Calculated properties

A15 V3Ga (space group Pm-3n) | PBEsol (remark: doubtful) | maximum site-projected spin moment: 0.053 μ_B
B20-type MnGe, under biaxial strain of +2% in the (111) plane, other dimensions fixed | HSE06 | magnetization M: 1.48 Bohr magnetons per atom [lab value: unstrained MnGe (cubic B20 (FeSi type), P213): saturation moment per atom 1 μB (ceramic, high-field magnetisation)]